* orthorhombic In3GaSe4 (#65): PBE density of electronic states g(E) within roughly 0.2 eV on either side of the Fermi level 0.387 states/eV per atom
* GeZr3O8 (Pmm2): SevenNet-0 (machine-learned potential) (remark: without LO-TO splitting) highest optical phonon frequency at Γ 796 cm^-1
* NbMo3S4Se4 (P3m1): GFN1-xTB (tight binding) (remark: without LO-TO splitting) highest optical phonon frequency at Γ 368 cm^-1
* orthorhombic Ga3PAs2 (#44): PET-MAD-S 1.6 (machine-learned potential) V/N 21.9 Å³ per atom
* orthorhombic Sb2Se3 (antimony selenide) (#62), +2% strain applied along the [010] axis: HSE06@PBE computed minimum direct energy gap 1.203 eV; vs expt.: unstrained Sb2Se3 (orthorhombic, Pnma): smallest direct gap = 1.17 eV (298 K)
* orthorhombic Ru3O8 (#65): PBE V/N 11.1 Å³ per atom
* tetragonal FeCoB2 (#119): LDA density of electronic states g(E) within roughly 0.2 eV on either side of the Fermi level 0.594 states/eV per atom, spin polarisation near the Fermi level -39.74 %, largest atomic spin magnetic moment 1.315 μB
* tetragonal LiAu2Sb2 (#139), at a pressure of 2 GPa: PET-OMat-S (machine-learned potential) V/N 24.1 Å³ per atom
* trigonal Hf2ZrSe6 (#164): SevenNet-0+D3(BJ) (machine-learned potential) (remark: without LO-TO splitting) highest optical phonon frequency at Γ 248 cm^-1
* In5AlP4As2 (P3m1): MACE-MPA-0 (machine-learned potential) (remark: without LO-TO splitting) highest optical phonon frequency at Γ 398 cm^-1
* tetragonal K5Sr2Bi3 (#139): r2SCAN V/N 43.9 Å³ per atom
* trigonal LiAgSn2 (#164): LAK density of electronic states g(E) within roughly 0.2 eV on either side of the Fermi level 0.357 states/eV per atom, average v_F 9.838 10⁵ m/s
* rhombohedral KLiO8I2 (#166): HSE06@PBE computed minimum direct energy gap 4.203 eV
* orthorhombic ScVPt2 (#38): MACE-MPA-0 (machine-learned potential) V/N 16.5 Å³ per atom
* orthorhombic Ag5Cl3I2 (#71), +3% biaxial strain parallel to (001), zero out-of-plane strain: GFN1-xTB (tight binding) (remark: doubtful) hole effective mass m_h* harmonically averaged over directions 0.682 mₑ
* monoclinic In2GaAl3N6 (#8): MACE-MPA-0 (machine-learned potential) softest optical mode frequency at q = 0 (negative if unstable) 91.48 cm^-1
* rhombohedral NaYbS2 (#166), +1% strain applied along the [0001] axis: r2SCAN (remark: 4f levels left out) strain energy 0.481 meV per atom, tension-positive uniaxial stress 0.692 GPa
* orthorhombic HfTiO4 (hafnium titanate) (#47), [001]–[100] shear strain: +4.5%: r2SCAN mean distance to the closest neighbouring atom 1.992 Å, smallest first-neighbour distance of hafnium 2.020 Å, longest Hf–neighbour distance in the first coordination sphere 2.084 Å
* orthorhombic NiCuSn2 (#58): SevenNet-0 (machine-learned potential) softest optical mode frequency at q = 0 (negative if unstable) 33.45 cm^-1
* monoclinic CuIn4 (#12), at a pressure of 3 GPa: RPBE computed electronic band gap 0.00 eV
* monoclinic InGaTeSe (#10), at a pressure of 2 GPa: r2SCAN density of electronic states g(E) within roughly 0.4 eV on either side of the Fermi level 0.347 states/eV per atom
* tetragonal SiO2 (silica) (#139), -3% strain along the [100] axis, no transverse cell relaxation: PBEsol strain energy 3.032 meV per atom, tension-positive uniaxial stress -1.215 GPa
* K3NaCr2O8 (P-3m1), +1% uniaxial strain along [0001]: r2SCAN V/N 15.8 Å³ per atom; vs expt.: unstrained K3NaCr2O8 (P-3m1): volume = 15.97 Å³/atom (diffraction)
* orthorhombic ThCr2B6 (#71), -2% strain applied along the [001] axis: SevenNet-l3i5 (machine-learned potential) V/N 9.4 Å³ per atom; vs expt.: unstrained ThCr2B6 (Immm): volume = 9.67 Å³/atom (diffraction)